DFT results

Calculations on tetragonal Ni2PdPt (space group I4/mmm, #139) with SevenNet-0 (machine-learned potential) yield a formation energy of -0.05 eV per atom.

Calculations on orthorhombic MoW2Si6 (space group C222, #21) (-2.4% isotropic strain within the (010) plane) with LDA yield a volume of 12.7 Å³ per atom.

With r²SCAN, we obtain for gamma′-Co3Ti (remark: doubtful) a magnetic moment of 0.70 μB per atom.

When BP (F-43m) is measured, the smallest direct gap is 4.25 eV (film, photo- and electroreflectance). With HSE06, we obtain for wurtzite boron monophosphide (space group P63mc, #186) (-1.5% axial strain in the [11-20] direction) a calculated smallest direct gap of 3.450 eV.